DFT results

Within r²SCAN, ordered Ba0.5Sr0.5SbO2Cl [Amm2] is found to have an electron effective mass m* of 0.78 m₀. Within r2SCAN+rVV10, Sc4Se3SCl4 [Fmm2] is found to have an electron effective mass m* of 1.85 m₀. CoSnF6 [R-3] was studied in HSE06 (remark: without LO-TO splitting), where its top zone-centre optical mode equals 629 1/cm. Within PET-OMat-S (machine-learned potential), BaHfBi2 [R-3m] (-1% biaxial strain in the (0001) plane) (remark: without LO-TO splitting) is found to have a top zone-centre optical mode of 122 1/cm. Within SOGGA, ordered Cd0.2Mg0.2Zn0.6S0.4Te0.6 [Cm] is found to have an alloy formation enthalpy from the Cm parent compounds CdZn4S2Te3 and CdMg4S2Te3 of -25.72 meV atom⁻¹. Within PET-OMat-S (machine-learned potential), Li3SbSe4 [P-43m] is found to have an atomic volume of 32.8 Å^3/atom. InGa2Al3P6 [P3m1] was studied in r²SCAN, where its harmonic average of the effective mass of holes over crystal directions equals 0.394 m₀. Within HSE06, Li2HgSiSe4 [I-4] is found to have a ΔH_f of -0.84 eV atom⁻¹. Pb2Fe2OS2F2 [I4/mmm] was studied in r²SCAN, where its largest atomic spin magnetic moment equals 3.415 μ_B. Within r2SCAN-L, CrMn2Ga [Fm-3m] (remark: doubtful) is found to have a computed band gap of 0.00 eV. Sc2GaN3 [Cmcm] was studied in PBEsol, where its ΔH_f equals -1.38 eV atom⁻¹. Within MACE-MPA-0 (machine-learned potential), NbTi3Si2Ge2 [Pmmm] (remark: without LO-TO splitting) is found to have a top zone-centre optical mode of 332 1/cm. Within optB88-vdW, Ta2MoCo [P4/mmm] (remark: doubtful: it includes the strain energy of another functional's geometry) is found to have a ΔH_f of -0.16 eV atom⁻¹. Within PET-OMat-S (machine-learned potential), CsK2Co3Se6 [C2/m] is found to have a bulk modulus B_0 of 49 GPa. Within r²SCAN, AlB2-type ZrB2 is found to have an atomic volume of 10.3 Å^3/atom. In experiments on it, the volume is 10.18 Å³/atom (diffraction). SnS2 [Fd-3m] (uniaxially strained by -3.6% along [001]) was studied in r²SCAN, where its computed band gap equals 1.35 eV. As measured, unstrained SnS2 (P-3m1) has a band gap of 2.28 eV (single crystal, 300 K, indirect, XPS and IPES). Within MACE-MPA-0 (machine-learned potential), Cu2CdSnS2TeSe [P1] is found to have a VRH shear modulus G of 17.97 GPa, an E_Hill of 48.17 GPa, a max. Γ phonon freq. (computed cell) of 285.9 1/cm, an alloy formation enthalpy from the C2 parent compounds Cu2CdSnS2Se2 and Cu2CdSnS2Te2 of 5.411 meV atom⁻¹, a Poisson's ratio (Voigt–Reuss–Hill average) of 0.340 and a longitudinal sound speed in the polycrystalline material of 3.754 km/s. Within DD-r2SCANH, rhombohedral Al4C3 [R-3m] (biaxially strained by +1% in the (10-10) plane) is found to have a computed E_g (direct) of 3.118 eV. RbBeBr3 [Cmc21] was studied in PET-OMat-S (machine-learned potential), where its ΔH_f equals -1.49 eV atom⁻¹. LaNiAl2 [Cmcm] was studied in r2SCAN+rVV10, where its ΔH_f equals -0.60 eV atom⁻¹. Al3PAs2 [Pmm2] was studied in r2SCAN+D3(BJ), where its computed E_g (direct) equals 1.735 eV. ordered Sr0.5Ca0.5PtGe3 [Amm2] was studied in r²SCAN, where its computed band gap equals 0.00 eV. Within r2SCAN+SOC, Al3Zn2Sn [P4/mmm] is found to have an electronic DOS in a window of about ±0.2 eV centered on the Fermi energy of 0.402 states/eV per atom. Within TM, BeSe [P42/mnm] is found to have an atomic volume of 17.7 Å^3/atom. LaMgGa2Al [I-4m2] was studied in PBEsol, where its lowest zone-center optical phonon frequency (negative if imaginary) equals 89.41 1/cm, its phonon-limited basal-plane resistivity at room temperature equals 35.60 μΩ-cm, its ρ_ph(300 K) along c equals 22.65 μΩ-cm, its λ equals 0.470 and its electron mean free path at room temperature equals 5.987 nm. Within PBEsol, MgY2F8 [C2/m] (uniaxial ε_[010] = +3%, ε_⊥ = 0) is found to have a strain energy per atom of 7.237 meV atom⁻¹ and a σ (uniaxial, tension positive) of 5.806 GPa. Within PBEsol, Ti2MoPt [Fm-3m] is found to have an atomic volume of 15.0 Å^3/atom. MgGa3 [Pm-3m] was studied in LDA, where its atomic volume equals 17.2 Å^3/atom. Within HSEsol+SOC, CoAl7 [P2/m] is found to have an atomic volume of 14.7 Å^3/atom. Hf2WPd [P4/mmm] (uniaxial ε_[110] = +4.5%, ε_⊥ = 0) was studied in PBEsol (remark: without LO-TO splitting), where its top zone-centre optical mode equals 160 1/cm. CsCl-type RuAl was studied in r²SCAN, where its atomic volume equals 13.3 Å^3/atom. When it is measured, the volume is 13.39 Å³/atom (diffraction). CuBSe2 [C2/m] was studied in GAM, where its ΔH_f equals 0.09 eV atom⁻¹.